Computed values

WCoSi [Imma] | DFT-r2SCAN | crystal density: 12.53 g cm⁻³ | decomposition energy ΔEd (compound minus competing phases): 9 meV atom⁻¹ | E_coh: 6.13 eV atom⁻¹ | electronic DOS g(EF): 0.46 per eV per atom
zinc-blende AlP [F-43m], no spin | DFT-r2SCAN | E_form: -0.75 eV atom⁻¹; vs expt.: AlP (F-43m): formation enthalpy -164.5 kJ/mol (298 K, relative to white phosphorus)
CaThF6 (calcium thorium fluoride) [P-6m2] | DFT-r2SCAN | theoretical Eg (direct): 5.74 eV
Rb2NaCrF5 [P4/mmm] | r2SCAN+U+rVV10 | mean atomic volume: 16.8 Å³/atom
Re2B3 (rhenium boride) [R3m] | DFT-r2SCAN | total magnetic moment per atom: 0.00 Bohr magnetons per atom
CaCN2 [I4/mcm] | DFT-r2SCAN | crystal density: 2.75 g cm⁻³ | decomposition energy ΔEd (compound minus competing phases): 96 meV atom⁻¹ | E_coh: 5.75 eV atom⁻¹; vs expt.: CaCN2 (R-3m): density 2.29 g/cm³ (given as specific gravity)
Ba2CrWO6 [I4/mmm] | DFT-r2SCAN | E_form: -2.76 eV atom⁻¹
Sr2ZnTeO6 [P21/c] | DFT-r2SCAN | theoretical E_gap: 2.46 eV; vs expt.: Sr2ZnTeO6 (C2/m): band gap 4.14 eV (powder, 298 K, diffuse reflectance)
LiMnWCl6 (lithium manganese tungsten chloride) [R3] | r2SCAN+U (remark: the magnetic order is undecided) | highest magnetic moment on any atom: 4.49 Bohr magnetons | magnetization: 0.11 T | ferromagnetic stabilization energy relative to the lowest competing magnetic order: -4.5 meV per magnetic atom
CuNiF6 (copper nickel fluoride) [R32] | r2SCAN+U | total magnetic moment per atom: 0.12 Bohr magnetons per atom
K2NaIrF6 (potassium sodium iridium fluoride) [Fm-3m] | G0W0 with the Bethe-Salpeter equation (from r2SCAN) | theoretical G0W0+BSE optical gap: 2.49 eV | lowest direct exciton energy (G0W0+BSE): 2.49 eV | theoretical binding energy of the exciton associated with the optical gap: 4.47 eV
FeWCl5 (iron tungsten chloride) [C2/m] | r2SCAN+U+rVV10 | mean atomic volume: 23.3 Å³/atom; vs expt.: FeWCl5 (C2/c): volume 22.21 Å³/atom (298 K, diffraction)
B4CO4 [Cc] | DFT-r2SCAN | mean atomic volume: 6.7 Å³/atom
YPdIn [P-62m] | DFT-r2SCAN | crystal density: 7.89 g cm⁻³ | decomposition energy ΔEd (compound minus competing phases): -44 meV atom⁻¹ | E_coh: 4.44 eV atom⁻¹ | electronic DOS g(EF): 0.76 per eV per atom
ScInTeSe [R3m] | r2SCAN+rVV10 | mean atomic volume: 27.6 Å³/atom
SbBrF2 [C2] | r2SCAN+D4 | total magnetic moment per atom: 0.00 Bohr magnetons per atom